Calculated properties

Cl2 Pb1 (P42/mnm, tetragonal), at the lattice parameters of PbBr2 / DFT-PBEsol / computed lowest direct bandgap 3.269 eV; vs experimental value: Cl2 Pb1 (Pnma): band gap 4.86 eV (probably a direct gap, at an unstated temperature, from optical spectra, on microcrystals embedded in NaCl)